PbHfO3 (R3c) by DD-r2SCANH -> calculated Eg 4.64 eV [lab value: PbHfO3 (perovskite, Pbam): band gap = 3.4 eV (optical measurement)]
CaNi2InZn2 (P-3m1), keeping the CaNi2AgZn2 lattice by HSE03 -> lowest ω_opt(Γ) (< 0 if imaginary) 96.71 cm⁻¹
TaNb3AsBi3 (Pmm2), -2.4% [010] uniaxial strain by MACE-MPA-0 (machine-learned potential) -> volume 21.8 Å^3/atom
Hf2CrN3 (Immm), ε_biax = +1.5% in the (001) plane by BLYP+SOC -> average DOS within approximately ±0.2 eV of the Fermi level 0.310 states/eV per atom, highest spin magnetic moment among all atomic sites 2.462 μB, largest magnitude of the atomic orbital moment μL 0.010 μB